Computed values

Zn₃P₂S₈ [P-4n2, no. 118], at the r2SCAN geometry / r2SCAN with independent particles and HSE06's gap, where absorption reaches 1 per μm / calculated optical bandgap: 3.90 eV [experiment: band gap 3.12 eV (optical)]
m-Li₂ZrO₃ / r2SCAN meta-GGA / volume per atom: 10 Å³/atom
La₄FeSb₂S₁₀ [Pbcm, no. 57] / revPBE / calculated direct gap Eg^dir: 0.06 eV
khatyrkite (CuAl₂) / revTPSS / stiffness matrix element C33: 214 GPa / stiffness matrix element C44: 30.5 GPa / stiffness matrix element C66: 55.3 GPa
sillenite-type Bi₁₂TiO₂₀, at the r2SCAN geometry / GLLB-SC / calculated VBM–CBM gap: 4.5 eV [experiment: band gap 3.1 eV (sillenite, single crystal)]
HoVO4 [I41/amd] / RPBE / ΔHf: -2.9 eV per atom
rock-salt TiN [Fm-3m, no. 225] / vdW-DF3-opt2 / longitudinal velocity of sound: 10.1 km s⁻¹ / transverse speed of sound: 6.02 km s⁻¹ / θD: 935 K [experiment: longitudinal speed of sound 9.4 km/s (Brillouin scattering), transverse speed of sound 5.72 km/s (Brillouin scattering), Debye temperature 636 K (rock-salt (B1))]
Pb₂O₃ [P2₁/c, no. 14], at the r2SCAN geometry / CAM-B3LYP / calculated direct gap Eg^dir: 4.85 eV
Cs3Sb2I9 [P-3m1] / r2SCAN+D4 / calculated direct gap Eg^dir: 1.63 eV
α-Bi₂Mo₃O₁₂ / r2SCAN meta-GGA / ΔHf: -1.9 eV per atom
GdSi [Pnma, no. 62] / PBE+D3 / ΔHf: -0.9 eV per atom
Ba₂CuTeO₆ [C2/m, no. 12] / r2SCAN+D3 (remark: in its own antiferromagnetic order) / magnetization M: 0.0 μB/atom
Ce₃Ga₃Ge₂O₁₀S₃ [P-62c, no. 190] / HSE06+D3 / calculated direct gap Eg^dir: 3.16 eV
Ba3MgTa2O9 [P-3m1] / RPBE (remark: of the electrons alone, at long wavelengths) / index of refraction: 2.12 / birefringence: 0.0310
L12 LiAl₃ / DFT-LDA / K0: 70 GPa
CaGa2O4 [Pna21] / PBE0 / volume per atom: 13 Å³/atom [experiment: volume 12.69 Å³/atom (diffraction)]
marcasite-type RuP2 [Pnnm], on the r2SCAN structure / QSGW with the vertex / calculated direct gap Eg^dir: 1.49 eV
rock-salt RbF [Fm-3m, no. 225] / DFT (PBE) / shear modulus of a randomly oriented polycrystal: 13.1 GPa / orientation-averaged Young's modulus: 33.5 GPa / isotropic transverse contraction ratio: 0.274 / stiffness matrix element C11: 48.6 GPa / stiffness matrix element C12: 12.6 GPa / stiffness matrix element C13: 12.6 GPa [experiment: shear modulus 13 GPa (rocksalt), Young's modulus 33.35 GPa (NaCl structure, polycrystal, 298 K, Voigt-Reuss-Hill average of single-crystal constants, from single-crystal elastic constants), Poisson's ratio 0.299 (NaCl structure, polycrystal, 298 K, Voigt-Reuss-Hill average of single-crystal constants, from single-crystal elastic constants), C11 55.2 GPa (NaCl type, single crystal, 298 K), C12 13.95 GPa (300 K)]
rock-salt BaS [Fm-3m, no. 225] / rev-vdW-DF2 / volume per atom: 32 Å³/atom [experiment: volume 32.58 Å³/atom (diffraction)]
MnP-type PdGe [Pnma] / DFT-LDA / ΔHf: -0.5 eV per atom
B20 RuGe [P213] / HSE06+D3 / volume per atom: 14 Å³/atom
ZnMn₂O₄ [I4₁/amd, no. 141] / revTPSS / ΔHf: -1.6 eV per atom [experiment: formation enthalpy -1337 kJ/mol (hetaerolite, 298.15 K)]
La₃Ni [Pnma, no. 62] / r2SCAN meta-GGA / volume per atom: 30 Å³/atom
V₂GeC [P6₃/mmc, no. 194] / rVV10 (remark: without LO-TO splitting) / maximum zone-center phonon frequency (no LO-TO splitting): 656 cm-1
NaCl-type GdN / HSEsol / calculated VBM–CBM gap: 0.0 eV [experiment: GdN (Fm-3m): band gap 0.95 eV (film, 95 nm, optical absorption)]
ordered chalcopyrite ZnSnP₂ / AM05 / stiffness matrix element C33: 110 GPa / stiffness matrix element C44: 54.1 GPa / stiffness matrix element C66: 53.9 GPa
MnP-type IrSi [Pnma] / r2SCAN meta-GGA / volume per atom: 14 Å³/atom [experiment: volume 13.99 Å³/atom (diffraction)]
rutile CrO2 [P42/mnm] / rev-vdW-DF2 / ΔHf: -2.1 eV per atom [experiment: formation enthalpy -598 kJ/mol (298 K)]
benitoite (BaTiSi₃O₉) / r2SCAN0 / stiffness matrix element C33: 239 GPa / stiffness matrix element C44: 63.2 GPa / stiffness matrix element C66: 68.0 GPa
Lu₅Sn₃ [P6₃/mcm, no. 193] / PBE+D3 / cell length a: 8.675 Å / lattice constant c: 6.277 Å
K₂Sn₂S₅ [C2/c, no. 15] / optB86b-vdW / ΔHf: -0.8 eV per atom
B20 FeSi / revTPSS / ΔHf: -0.6 eV per atom [experiment: formation enthalpy -78.5 kJ/mol, or -0.407 eV/atom (298 K)]